NbSiC2 (P3m1) (+1.6% biaxial strain in the (0001) plane, other dimensions held) was studied in DFT (LDA), where its calculated electronic band gap equals 0.00 eV. Within DFT (r2SCAN), hcp Pd (P63/mmc) (-2% biaxial strain in the (10-10) plane) (remark: without LO-TO splitting) is found to have a maximum zone-center phonon frequency (no LO-TO splitting) of 224 cm⁻¹. Ge3C (P-4m2) was studied in GFN1-xTB (tight binding), where its elastic stiffness constant C44 equals 49.79 GPa, its Poisson's ratio (Hill) equals 0.290, its theoretical Vickers hardness (Hv, empirical model) equals 7.034 GPa, its longitudinal sound velocity vl (polycrystalline) equals 5.496 km s⁻¹, its transverse sound velocity vt of the polycrystalline aggregate equals 2.987 km s⁻¹ and its Debye temperature from elastic constants equals 376.6 K. Within revPBE, ordered Cd0.5Zn0.5Se0.75Te0.25 (Pmm2) (+2.4% shear strain between [001] and [010]) is found to have a calculated electronic band gap of 0.50 eV. Within DFT-PBEsol, VZr2NbSi4 (Pmm2) is found to have a calculated electronic band gap of 0.00 eV. Within DFT-PBE, Sc4Fe2InAl (Pmmm) is found to have a D_calc of 4.965 g/cm3, an average nearest-neighbor distance ⟨dNN⟩ of 2.787 Å, a unit cell dimension a of 3.217 Å, a b-axis length of 6.434 Å, a unit cell dimension c of 7.002 Å and a mean distance d_avg of the 8 nearest atoms from the Fe site of 2.712 Å. nickel disilicide (NiSi2) (Fm-3m) (-1% uniaxial strain along [001]) was studied in GFN1-xTB (tight binding), where its lowest optical phonon frequency at Γ (imaginary shown as negative) equals 172.2 cm⁻¹. willemite-II trisilicon tetranitride (I-43d) was studied in PBE+D3(BJ) (remark: doubtful: it includes the strain energy of another functional's geometry), where its formation energy equals -1.14 eV/atom. When Si3N4 (P63) is measured, the formation enthalpy is -828 kJ/mol (powder, 298.15 K, fluorine combustion calorimetry). Sr3HfTi2O9 (P-3m1) (+3% biaxial strain in the (0001) plane, other dimensions held) was studied in MACE-MPA-0 (machine-learned potential), where its energy relative to the unstrained structure equals 27.20 meV/atom and its avg. in-plane stress (+ = tension) equals 10.57 GPa. Fe2Co2PtNi (P4mm) (+1.2% biaxial strain in the (001) plane) was studied in DFT-PBEsol (remark: doubtful: the k-mesh, or the interpolation on it, may be too coarse), where its electronic density of states near the Fermi level (within about 0.2 eV) equals 0.746 states/eV per atom and its near-EF spin polarization equals -55.41 %. Within DFT-PBE, WReS3Se (P3m1) is found to have an electronic density of states near the Fermi level (within about 0.2 eV) of 0.453 states/eV per atom, a near-EF spin polarization of 21.18 % and a maximum atom-resolved spin moment of 0.485 μB. Within MACE-MPA-0 (machine-learned potential), Cs2SbCl6 (I41/amd) (-4.5% biaxial strain in the (100) plane, other dimensions held) is found to have an energy relative to the unstrained structure of 7.856 meV/atom and an avg. in-plane stress (+ = tension) of -0.878 GPa.